monoclinic RuNiPd₈V₂ (C2/m, no. 12), uniaxially strained by +1.6% along [010] by PET-OMat-S (machine-learned potential) -> mean atomic volume 14.4 Å³ per atom
orthorhombic Pd₂Nb (Immm, no. 71) by PBEsol -> mean atomic volume 15.3 Å³ per atom
TaNi (P4/nmm) by HSE12s -> mean atomic volume 14.2 Å³ per atom
monoclinic Ga₃InAs₃N (Pm, no. 6), uniaxially strained by +3.6% along [001] by N12 -> mean atomic volume 20.8 Å³ per atom
tetragonal InCu₂Mg₃ (P4/mmm, no. 123) by HSE12 -> mean atomic volume 18.1 Å³ per atom
tetragonal AlTlLi₂Se₄ (I4̄, no. 82), -2% (001) biaxial strain by vdW-DF-C09 -> mean atomic volume 24.8 Å³ per atom
TaRuIrAl (Pmmm) by HSEsol -> mean atomic volume 14.4 Å³ per atom
monoclinic TiW₂Ta (C2/m, no. 12) by SevenNet-l3i5 (machine-learned potential) -> mean atomic volume 16.7 Å³ per atom
monoclinic ZnHgCd₂Te₄ (Pm, no. 6) by PBEsol -> mean atomic volume 32.6 Å³ per atom
ZrGa2 (Cmcm) by HSE06 -> mean atomic volume 18.4 Å³ per atom; vs experiment: ZrGa2 (Cmmm): volume = 17.69 Å³/atom (diffraction)
rhombohedral ZnMgSeTe (R3m, no. 160) by r2SCAN -> mean atomic volume 27.6 Å³ per atom
Bi2S2BrCl (Pmm2) by rev-vdW-DF2 -> mean atomic volume 29.9 Å³ per atom